With WC, we obtain for A15 Ta₃Au in #223 a volume of 17.4 Å³/atom. In the lab, Ta3Au (Pm-3n) shows a volume of 17.78 Å³/atom (diffraction).

With PBEsol, we obtain for SrAuAs in #194 a volume of 24.1 Å³/atom.

With SevenNet-l3i5 (machine-learned potential), we obtain for LaNiGa₃ in #119 a volume of 18.9 Å³/atom.

Calculations on HfZrGeP in R3m with PET-OMat-S (machine-learned potential) yield a volume of 19.4 Å³/atom.

Calculations on SrPd4In in F-43m with PET-OMat-S (machine-learned potential) yield a volume of 19.4 Å³/atom.

Calculations on TaNbMo₄ in #164 with r²SCAN yield a volume of 16.3 Å³/atom.

With LDA, we obtain for C2BrNO in P-1 (at 3 GPa) a volume of 14.3 Å³/atom.

With HSE06, we obtain for Ru2CuAl3 in Cmmm (at 2.5 GPa) a volume of 12.9 Å³/atom.